Simulation summary

According to PBEsol, Ta2W3 (R-3m) (-1.5% uniaxial strain along [0001]) has a computed band gap of 0.0 eV.

According to TASK, ReSn2S2Se4 (P3m1) has a computed band gap of 0.0 eV.

According to PBEsol+D3(BJ), CH6BF4N3 (R3m) has a computed band gap of 5.4 eV. In the lab, it shows an optical gap of 6.42 eV (UV transmission cut-off edge).

According to HSE06+D3, C6H4BrPO2 (P1) (at 2 GPa) has a computed band gap of 3.4 eV.

According to HSE06, FeSn2TaO8 (Immm) (remark: not the ground state) has a computed band gap of 3.4 eV.

According to MS2, PbTeWO6 (P3) has a computed band gap of 2.9 eV.

According to LDA, TiAgCo2 (P4/mmm) has a computed band gap of 0.0 eV.

At the HISS level, AgAl4 (R-3m) (-3.6% uniaxial strain along [1-100]) shows a computed band gap of 0.0 eV.

At the rev-vdW-DF2+SOC level, Ti3Co4Al (P4/mmm) shows a computed band gap of 0.0 eV.

According to LAK, SnGe4C (Cm) (-1.5% uniaxial strain along [001], other dimensions held) has a computed band gap of 0.0 eV.

At the PBEsol+DMFT level, RuCoPtPd (Pmmm) (on the lattice of FeCoPtPd) shows a computed band gap of 0.0 eV.

At the HSE06 level, Cd5S4Te (I-4) shows a computed band gap of 1.9 eV. In experiments on CdS0.8Te0.2 (alloy, wurtzite, P63mc), the optical gap is 2.0 eV (film, direct allowed transition, optical transmission).

According to PBEsol, monoclinic Cu2SiS3 (Cc) (+3% biaxial strain in the (001) plane) has a computed band gap of 1.0 eV. When unstrained Cu2SiS3 (Cc) is measured, the band gap is 2.56 eV (powder).

At the r²SCAN+SOC level, UReB3 (P63/mmc) (+1.2% biaxial strain in the (0001) plane) shows a computed band gap of 0.0 eV.

At the HSE06+D3 level, SeO2 (P42/mbc) shows a computed band gap of 5.1 eV.

At the HSE06 level, TiNiAl6 (C2) (-2.4% uniaxial strain along [100]) shows a computed band gap of 0.0 eV.

At the LDA level, Hf3S5Se (Cm) (+1.5% shear strain between [010] and [100]) shows a computed band gap of 0.8 eV. Experimentally, unstrained Hf3S5Se (alloy, P-3m1) has a band gap of 1.73 eV (300 K, optical absorption edge).

At the HSE06 level, Zr4N5 (C2/m) shows a computed band gap of 0.0 eV.

At the HISS level, La4Al2O (I4/mmm) (+1.2% shear strain between [110] and [001]) shows a computed band gap of 0.0 eV.

According to r²SCANh, C5H5Cl3Ti (P21/m) (at 1.5 GPa) has a computed band gap of 3.6 eV.

According to rev-vdW-DF2, TaV2S3Se3 (Cm) (on the lattice of TaMo2S3Se3) has a computed band gap of 0.0 eV.

According to HSE06, Lu3IrO6 (R-3) has a computed band gap of 3.9 eV.

At the TASK level, W5P4 (I4/m) shows a computed band gap of 0.0 eV.

At the HSE06 level, CaGe2O5 (P-1) (at 3 GPa) shows a computed band gap of 4.8 eV.

At the HSEsol level, kyanite (Al2SiO5) (P-1) shows a computed band gap of 7.6 eV. Experiment gives it a band gap of 9.4 eV (kyanite, 300 K, normal-incidence specular reflectance).

At the rev-vdW-DF2 level, Sb4S3 (R-3m) (-1.5% biaxial strain in the (0001) plane) shows a computed band gap of 0.0 eV.

According to HSE06, MnPtCoAl (F-43m) has a computed band gap of 0.0 eV.

According to HSE06, Mn3WO6 (R-3) (-1.5% uniaxial strain along [11-20]) (remark: not the ground state) has a computed band gap of 2.4 eV.

According to r²SCAN0, In3Ga3NP4As (P1) (+1.5% biaxial strain in the (010) plane) has a computed band gap of 1.7 eV.

According to optPBE-vdW, ZnNiPd6 (P4/mmm) has a computed band gap of 0.0 eV.

At the LDA+U level, ScHI2 (R3m) shows a computed band gap of 1.8 eV.

At the HSE06 level, Hf2ZrSnS8 (P2/m) shows a computed band gap of 1.2 eV.